DFT results

Ir3O8Rh in Cmmm, +1% biaxial strain in the (001) plane / DFT (LDA) / computed VBM–CBM gap: 0.00 eV
Zn2SSe in P-4m2 / DFT-PBE / average volume per atom: 21.8 Å^3/atom
zinc-blende AlN / MEAM (force field) / incompressibility: 239 GPa; vs experimental value: AlN (wurtzite, P63mc): bulk modulus = 208 GPa
Be3CS in P3m1, -1.2% biaxial strain in the (0001) plane / PBE+D3(BJ) / computed VBM–CBM gap: 1.42 eV
Ti in Im-3m / DFT-r2SCAN (remark: doubtful: the cell is unstable against strain in DFT) / elastic constant C11: 86.45 GPa / elastic constant C12: 124.9 GPa / elastic constant C44: 42.51 GPa
Cu2IrGa in Fm-3m, at 5 GPa / DFT-PBEsol / lattice parameter a: 5.857 angstrom / density: 12.86 g/cm³ / average nearest-neighbour interatomic distance: 2.536 angstrom / min. Ir–1NN distance: 2.536 angstrom / first-shell Ir bond distance (max.): 2.536 angstrom / volume change: -2.306 %
BiNbTe4 in P2_1/m, at 3 GPa / rev-vdW-DF2 / density of states within about 0.4 eV of the Fermi energy: 0.607 states/eV per atom
F3Mn3O4P in R3 / PBE+U / lattice parameter a: 12.94 angstrom / c lattice constant: 4.162 angstrom
B2NP in P-4m2, -1.6% biaxial strain in the (001) plane / GW (G0W0@PBE) / computed VBM–CBM gap: 1.24 eV
BaY2Zr in P-6m2 / PET-MAD-S 1.6 (machine-learned potential) / average volume per atom: 34.0 Å^3/atom
GeS4Sb2 in I-4m2 / DFT-PBEsol (remark: without LO-TO splitting) / maximum zone-center phonon frequency (no LO-TO splitting): 223 cm^-1
Ge7Si5Sn2 in Imm2, Imm2 order with 29% unlike pairs / GFN1-xTB (tight binding) / lowest Γ-point phonon frequency excluding acoustic modes (imaginary reported as negative): 20.93 cm^-1
AlAs2In2Sb in P3m1 / DFT-PBEsol / lattice parameter a: 4.304 angstrom / c lattice constant: 10.58 angstrom / density: 5.171 g/cm³ / average nearest-neighbour interatomic distance: 2.582 angstrom
GeSi3O8 in Cmmm / TPSS / reciprocal of the direction-averaged inverse hole effective mass: 1.254 m0
Li2TaNbO6 in R-3 / DFT-PBEsol / Debye temperature from elastic wave velocities: 610.0 K
AlInNSb in P3m1 / MACE-MPA-0 (machine-learned potential) / incompressibility: 60 GPa
AsCNaTi2 in P4mm, -1.2% uniaxial strain along [100] / MACE-MPA-0 (machine-learned potential) / energy difference ΔE with respect to the unstrained lattice: 0.531 meV per atom / uniaxial stress σ (positive in tension): -0.699 GPa
Ag2Al2Au3Cu2 in P3m1 / MACE-MPA-0 (machine-learned potential) (remark: without LO-TO splitting) / maximum zone-center phonon frequency (no LO-TO splitting): 225 cm^-1
Fe2MnPd in P3m1, -1% biaxial strain in the (0001) plane / SevenNet-l3i5 (machine-learned potential) (remark: not the ground state) / average volume per atom: 11.7 Å^3/atom
BiIn2SbTe6, freestanding sheet, +2% uniaxial strain along a shortest lattice vector, other dimensions held / DFT-PBE (remark: doubtful) / CBM depth below vacuum: 5.14 eV
ZnSO4 in F-43m, at 3 GPa / PBEsol+D3 / computed VBM–CBM gap: 4.84 eV
Ag2GeO3 in Pmmn / DFT-PBEsol / GH: 26.27 GPa / Young's modulus (Voigt–Reuss–Hill average): 72.62 GPa / VRH Poisson's ratio: 0.382 / longitudinal wave velocity of the polycrystalline aggregate: 4.470 km/s / vt (polycrystal): 1.952 km/s / Debye temperature from elastic wave velocities: 275.6 K
Br8Nb3 in R-3m, +1% biaxial strain in the (0001) plane / DFT (LDA) (remark: doubtful: the gap is so narrow that the bands may be crossed or inverted) / computed VBM–CBM gap: 0.06 eV; vs experimental value: unstrained Br8Nb3 (layer-dimerized low-temperature phase, R-3m): optical gap = 0.37 eV (single crystal, FTIR transmission spectroscopy)
NiSi2Zr in Pmn2_1, -0.75% biaxial strain in the (100) plane / DFT-PBEsol / average volume per atom: 13.9 Å^3/atom